SnZnSc$_{2}$O$_{6}$ [R3], [0001] axis strained uniaxially by -1% by MACE-MPA-0 (machine-learned potential) => volume 11.9 Å³ per atom
SnCdCu$_{2}$SeS$_{3}$ [Cm] by r2SCAN => volume 22.0 Å³ per atom
CaF$_{2}$ (calcium fluoride) [Fm$\bar{3}$m], [110] axis strained uniaxially by -2% by r2SCAN+D4 => volume 13.2 Å³ per atom; vs expt.: unstrained CaF2 (Fm-3m): volume = 13.59 Å³/atom (diffraction)
Ir$_{2}$RuW [I$\bar{4}$m2] by HSE06 => volume 14.2 Å³ per atom
AlGaNP [P3m1] by B1WC => volume 15.2 Å³ per atom
ScLa$_{3}$O [Pm$\bar{3}$m] by PBEsol => volume 25.6 Å³ per atom
rock salt beryllium telluride by LDA => volume 18.3 Å³ per atom
AgCa$_{2}$O$_{6}$I [R3] by MACE-MPA-0+D3(BJ) (machine-learned potential) => volume 14.3 Å³ per atom
RuPSe [P2$_{1}$/c] by PBEsol => volume 16.0 Å³ per atom
SnLaN$_{2}$I [P2$_{1}$/m], under 2 GPa by SevenNet-0+D3(BJ) (machine-learned potential) (remark: doubtful: it relaxed to a cell whose proportions differ from the given one's by over 8%) => volume 22.3 Å³ per atom
CsTe [Pbam] by LDA => volume 39.9 Å³ per atom
BiBaRb [P6$_{3}$/mmc] by HSE06 => volume 42.6 Å³ per atom